{"compound": "hexagonal Re₃Ba₅O₁₅Cl", "space_group": "P6₃cm", "method": "r2SCAN", "first-order pressure coefficient of the electronic gap [meV/GPa]": 13.6, "calculated dE_g/d ln V [eV]": -0.79, "calculated dE_g^dir/d ln V [eV]": -0.67, "bulk modulus −V(∂P/∂V) [GPa]": 57.7}
{"compound": "cubic Pa₆BCl₁₅", "space_group": "Im-3m", "method": "r2SCAN+rVV10", "nearest-neighbour Pa–B distance [angstrom]": 2.58, "nearest-neighbour Pa–Cl distance [angstrom]": 2.72}
{"compound": "RbCeGaS4", "space_group": "P21/m", "method": "r2SCAN+rVV10 shifted to the HSE06 gap", "RI (long-wavelength limit)": 2.61, "ε_∞": 6.81, "n(589 nm)": 3.01, "optical birefringence (λ → ∞)": 0.342, "refractive-index anisotropy at 589 nm": 0.508, "photon energy at which the direct absorption coefficient reaches 1 μm⁻¹ [eV]": 1.32}
{"compound": "tetragonal SnMgY₂N", "space_group": "P4/mmm", "method": "r2SCAN", "tin electric field gradient (V_zz) [×10²¹ V/m²]": -10.1, "quadrupole asymmetry parameter for tin": 0.00, "nitrogen electric field gradient (V_zz) [×10²¹ V/m²]": 3.52, "quadrupole asymmetry parameter for nitrogen": 0.00, "N quadrupolar coupling constant C_Q (absolute value) [MHz]": 1.74, "maximum nitrogen nuclear quadrupole resonance (NQR) frequency [MHz]": 1.31}
{"compound": "orthorhombic Ag₂Ni₃HP₃O₁₂", "space_group": "Ima2", "method": "r2SCAN+U", "formation energy per atom [eV atom⁻¹]": -1.75}
{"compound": "monoclinic SnAg₂F₇", "space_group": "C2/c", "method": "r2SCAN", "saturation magnetisation μ_0M_s [T]": 0.086}
{"compound": "cubic V₂CuSe₂S₂", "space_group": "F-43m", "method": "r2SCAN", "magnetic moment per atom [μB/atom]": 0.44}
{"compound": "K2Cr2TiS6", "space_group": "C2/m", "method": "r2SCAN", "magnetic moment per atom [μB/atom]": 0.00}
{"compound": "monoclinic RhNiSr₂O₆", "space_group": "P2₁/c", "method": "r2SCAN+U", "average QTAIM charge of Sr [e]": 1.64, "average QTAIM charge of Ni [e]": 1.41, "average QTAIM charge of Rh [e]": 1.96, "average QTAIM charge of O [e]": -1.11}
{"compound": "orthorhombic MnCa₄N₄", "space_group": "Pnma", "method": "r2SCAN", "manganese electric field gradient (V_zz) [×10²¹ V/m²]": -6.96, "quadrupole asymmetry parameter for manganese": 0.37, "Mn quadrupolar coupling constant C_Q (absolute value) [MHz]": 55.5, "maximum manganese nuclear quadrupole resonance (NQR) frequency [MHz]": 16.2}
{"compound": "Pb2MgWO6", "space_group": "Pnma", "method": "r2SCAN", "volume per atom [A^3/atom]": 13.1, "expt.": "volume = 12.88 Å³/atom (diffraction)"}
{"compound": "monoclinic HfY₂Rb₃S₆", "space_group": "C2/m", "method": "r2SCAN+rVV10", "volume per atom [A^3/atom]": 25.5}